Calculated properties

## rhombohedral Zr3CN (space group No. 160)
PBEsol results
DOS near E_F (about ±0.2 eV): 0.696 states/eV per atom
Drude ħω_p (rms average over x, y and z): 2.977 eV
in-plane Drude plasma frequency: 3.221 eV
unscreened plasma frequency along c: 2.417 eV
orientationally averaged ρλ figure of merit: 15.33 10⁻¹⁶ Ω m²
basal-plane ρλ: 13.57 10⁻¹⁶ Ω m²

## rock-salt RbCl (space group No. 225)
PBEsol results
remark: without LO-TO splitting
top zone-centre optical mode: 114 1/cm
expt.: RbCl (Fm-3m): highest zone-centre phonon = 118 cm⁻¹ (film, far-infrared transmission)

## antifluorite K2PtCl6 (space group No. 225)
r²SCAN results
average volume per atom: 26.0 Å^3/atom
expt.: volume = 25.69 Å³/atom (293 K, diffraction)

## tetragonal Pt2Si (space group No. 139), +3.38% shear strain between [100] and [001]
SevenNet-l3i5 (machine-learned potential) results
remark: doubtful: this method may have relaxed the cell to another structure than the given one
min. optical phonon freq. at Γ (imag. as negative): 125.8 1/cm

## trigonal HfSiC2 (space group No. 156)
LDA results
elastic Debye temperature θ_D: 417.7 K

## hexagonal Au2CuIn (space group No. 187)
revPBE results
remark: doubtful
average band velocity magnitude at E_F: 9.055 10⁵ m/s

## rock-salt BaS, -0.75% biaxial strain in the (111) plane
PBEsol results
min. optical phonon freq. at Γ (imag. as negative): 149.0 1/cm
directionally averaged lattice thermal conductivity κ_L at 300 K: 7.797 W/(m K)
κ_ph(300 K) perpendicular to the c axis: 7.789 W/(m K)
lattice thermal conductivity in the c direction at 300 K: 7.815 W/(m K)
direction-averaged lattice contribution to the thermal conductivity at 300 K with every element isotopically pure: 7.844 W/(m K)

## dolomite CaMgC2O6 (space group R-3), -3% biaxial strain in the (0001) plane, other dimensions held
PBEsol results
calculated bandgap energy: 5.04 eV